When ε-gallium(II) selenide is calculated with LDA (remark: doubtful: it includes the strain energy of another functional's geometry), the ΔH_f is -0.56 eV atom⁻¹. Measurements on it find a formation enthalpy of -159 kJ/mol (298 K).